Within r2SCAN+rVV10, RbSmS2 (space group R-3m) is found to have an atomic volume of 28.2 Å³/atom. When it is measured, the volume is 28.34 Å³/atom (293 K, diffraction).

Within HSE06, LaNd3Ga4O12 (space group Pm) (remark: 4f levels left out) is found to have a calculated SOC-corrected band gap of 5.54 eV.